Formula & Space group & System & experimental value & Method & Result \\
\hline
HfLi4Na4O8Sn & P-1 & - & - & MACE-MPA-0 (machine-learned potential) & elastic Debye temperature θD 446.0 K \\
orthorhombic diantimony triselenide & - & atomically thin sheet, 2L & Sb2Se3 (orthorhombic, Pbnm setting, Pnma): ionisation energy = 5.13 eV ((100) face, XPS valence band edge and secondary electron cut-off) & LDA & valence band maximum below the vacuum level 5.04 eV \\
BaPt2Ga2 intermetallic & - & (100) thin film, ~9 Å thick & - & HSE06 & DOS within ~0.2 eV of EF 0.376 states/eV per atom \\
MgZr6Sn intermetallic & P-6m2 & - & - & HSE06 & DOS within ~0.4 eV of EF 0.610 states/eV per atom \\